Simulation summary

[r²SCAN+U] double perovskite Ba2NiO6W (remark: in its own antiferromagnetic order): net moment = 0.00 μB/atom
[AM05] cubic Laves phase Fe2Gd: net moment = 1.37 μB/atom; vs experiment: net moment 1.31 μB/atom (at 5 K, by SQUID magnetometry, on a polycrystal)
[BLYP] Ni3S4 (Fd-3m): net moment = 0.00 μB/atom
[r²SCAN0] perovskite CuF3K (I4/mcm) (remark: in its own antiferromagnetic order): net moment = 0.00 μB/atom
[LAK] cubic OV (remark: in its own antiferromagnetic order): net moment = 0.00 μB/atom
[r²SCAN+D3] 1T-Se2V: net moment = 0.36 μB/atom
[DFT-PBE] Eu3In2P4 (Pnnm): net moment = 2.32 μB/atom
[vdW-DF-cx] CdEuGeS4 (Ama2) (remark: in its own antiferromagnetic order): net moment = 0.00 μB/atom
[PBE+U] monoclinic Cl3Cr: net moment = 0.75 μB/atom; vs experiment: Cl3Cr (rhombohedral low-temperature phase, R-3): saturation moment per atom 0.75 μB (in a saturating field, 2 K, magnetization)
[vdW-DF3-opt2] CuF (F-43m): net moment = 0.00 μB/atom
[DFT-r2SCAN] C15 LaRh2 (Fd-3m): net moment = 0.00 μB/atom
[r²SCANh] spinel Cr2FeO4 (remark: in its own antiferromagnetic order): net moment = 0.00 μB/atom; vs experiment: saturation moment per atom 0.11 μB (spinel)